crystal	space group	theory	result	experiment
CoP2	No. 14	DFT (PBE)	lattice constant a 5.539 Å; lattice constant b 5.545 Å; lattice constant c 5.613 Å; cell angle β 114.35 degrees	a = 5.55, b = 5.54, c = 5.61 Å (powder, on the paper's own axes)
NaCl-type GdAs	-	vdW-DF-cx	lattice constant a 5.824 Å	a = 5.86 Å